Simulation summary

| formula | symmetry | case | theory | remark | result | experiment |
|---|---|---|---|---|---|---|
| Al3Cu | Pm-3m | - | WC | doubtful | density of electronic states g(E) within roughly 0.2 eV on either side of the Fermi level 0.355 states/eV per atom; mean Fermi speed 12.29 10⁵ m/s | - |
| Li<sub>2</sub>SrGa<sub>2</sub> | I4/mmm | - | PBEsol | - | C<sub>33</sub> 61.93 GPa; C<sub>44</sub> 13.58 GPa | - |
| PbTi2SiO8 | P3m1 | at 1 GPa | PBEsol | - | m<sub>e</sub>* 0.79 m0 | - |
| Hg<sub>3</sub>S<sub>2</sub>Te | P3m1 | - | r²SCAN | - | bulk modulus B 50 GPa | - |
| Hf<sub>8</sub>C<sub>5</sub> | R-3m | - | PBE | - | heat of formation -0.8 eV/atom | - |
| K<sub>2</sub>AuFeH<sub>6</sub> | P4/mmm | - | PET-OMat-S (machine-learned potential) | - | frequency of the lowest Γ-point optical mode (negative values denote imaginary frequencies) 51.83 1/cm | - |
| InGa<sub>3</sub>P<sub>4</sub> | Cm | +1.2% isotropic strain within the (100) plane | PBEsol | - | length of lattice vector a 12.94 Å; lattice constant b 3.963 Å; c 6.883 Å; theoretical density 4.282 g cm⁻³; nearest-neighbor distance averaged over all atoms 2.379 Å; min. P–1NN distance 2.344 Å | - |
| CuBiSbCl | P3m1 | pressurized to 2 GPa | PBE+D3(BJ) | doubtful: the gap is so narrow that the bands may be inverted | m<sub>e</sub>* 0.47 m0 | - |
| YScAlN<sub>3</sub> | P2/c | pressurized to 5 GPa | PBEsol | - | average volume per atom 11 Å^3/atom | - |
| HfPtSn | F-43m | on the lattice of TiPtSn | PBE | - | frequency of the lowest Γ-point optical mode (negative values denote imaginary frequencies) 169.7 1/cm; mean electronic dielectric constant ε<sub>∞</sub> 15.53; n<sub>avg</sub> (long-wavelength limit, mean over directions) 3.941; birefringence n<sub>∥</sub> − n<sub>⊥</sub> relative to the optic axis 0.000 | - |
| ScTaBi<sub>2</sub>Cl<sub>2</sub> | P2/m | - | rev-vdW-DF2 | - | average volume per atom 25 Å^3/atom | - |
| wurtzite indium(III) phosphide | - | uniaxial strain ε = +0.8% along [1-100] | PBE | without LO-TO splitting | highest phonon wavenumber at q = 0 (without LO–TO splitting) 315 1/cm | InP (F-43m): highest zone-centre phonon 304 cm⁻¹ (at room temperature, by Raman scattering, on a single crystal) |
| CdZn<sub>2</sub>O<sub>3</sub> | I-4m2 | - | PBE | - | average volume per atom 14 Å^3/atom | - |
| Al<sub>3</sub>GaO<sub>6</sub> | R3 | - | HSE06@PBE | - | theoretical minimum direct band gap 6.731 eV | Al3GaO6 (alloy, R-3c): band gap 7.88 eV (film, XPS energy-loss onset) |
| SiGe | P-3m1 | +0.8% isotropic strain within the (11-20) plane | PBE | - | frequency of the lowest Γ-point optical mode (negative values denote imaginary frequencies) 76.94 1/cm | - |
| LiNa<sub>2</sub>CuSe<sub>2</sub> | P-6m2 | -0.5% isotropic strain within the (0001) plane | PBEsol0 | - | theoretical minimum direct band gap 2.157 eV | - |
| AgSrAsS3 | Cc | - | PW91 | - | theoretical energy gap 2.0 eV | - |
| InAuP<sub>2</sub> | R3m | - | PBEsol | - | heat of formation 0.1 eV/atom | - |
| SnSi5C6 | Cm | +1.2% biaxial strain in the (001) plane | PBE | - | hole effective mass (harmonic mean over directions) 0.567 m0 | - |
| MoFe<sub>2</sub>Al | I4/mmm | -1.5% isotropic strain within the (001) plane | SevenNet-l3i5 (machine-learned potential) | - | average volume per atom 12 Å^3/atom | - |
| WMoS<sub>4</sub> | P-6m2 | -1.5% isotropic strain within the (0001) plane | PBE+D3(BJ) | - | average volume per atom 17 Å^3/atom | - |
| InGaSbAs | R3m | - | PET-OMat-S (machine-learned potential) | - | average volume per atom 30 Å^3/atom | - |
| CdZn<sub>3</sub>O<sub>4</sub> | Amm2 | using the MgZn<sub>3</sub>O<sub>4</sub> cell parameters | r²SCAN | - | m<sub>e</sub>* 0.17 m0 | - |
| Sc<sub>4</sub>InN<sub>5</sub> | I4/m | - | LDA | - | theoretical energy gap 0.9 eV | - |